## VWZr₂C₄ (space group R3̄m)
DFT-PBEsol results
mean atomic volume: 11.0 Å^3/atom

## α-tetrathiafulvalene (C₆H₄S₄), +0.5% biaxial strain in the (001) plane
HSE06+D3(BJ) results
mean atomic volume: 13.5 Å^3/atom
measured: unstrained C6H4S4 (P21/c): volume = 14.38 Å³/atom (290 K, diffraction)

## Nb₈Ni (space group Fmmm), at 4 GPa
DFT-PBEsol results
mean atomic volume: 16.4 Å^3/atom

## Ag₅Al (space group Cmmm)
DFT-PBEsol results
mean atomic volume: 16.4 Å^3/atom

## Sn₃SeTe₂ (space group C2/c)
PET-OMAD-S (machine-learned potential) results
mean atomic volume: 29.4 Å^3/atom

## BiO2 (space group I41/amd)
optB88-vdW results
mean atomic volume: 18.8 Å^3/atom
measured: BiO2 (P21/m): volume = 23.80 Å³/atom (298 K, diffraction)

## NbRuCoPt (space group Pmmm), -1.5% biaxial strain in the (001) plane
PET-OMat-S (machine-learned potential) results
mean atomic volume: 14.1 Å^3/atom

## PtSeO₄ (space group Cmcm)
r²SCAN+rVV10 results
mean atomic volume: 11.7 Å^3/atom

## In₅AlP₄Sb₂ (space group Pm)
BEEF-vdW results
mean atomic volume: 29.0 Å^3/atom

## B2 TiRu (space group Pm-3m)
SCAN results
mean atomic volume: 14.3 Å^3/atom
measured: volume = 14.47 Å³/atom (diffraction)

## La3Ga5SnO14 (space group P321), -2% biaxial strain in the (0001) plane
DFT (r2SCAN) results
mean atomic volume: 13.1 Å^3/atom
measured: unstrained La3Ga5SnO14 (P321): volume = 13.19 Å³/atom (diffraction)

## SnPb3SSe3 (space group I4mm)
BLYP results
mean atomic volume: 31.5 Å^3/atom

## BaCaF₂ (space group R3̄m)
PET-MAD-S 1.6 (machine-learned potential) results
mean atomic volume: 26.6 Å^3/atom

## ScIr2Cd (space group Fm-3m)
hybrid DFT (HSE06) results
mean atomic volume: 16.5 Å^3/atom

## AgNaIn₂Te₄ (space group Pmm2)
BEEF-vdW results
mean atomic volume: 38.0 Å^3/atom

## ScTiCu₄ (space group P4/mmm)
PET-OMat-S (machine-learned potential) results
mean atomic volume: 14.3 Å^3/atom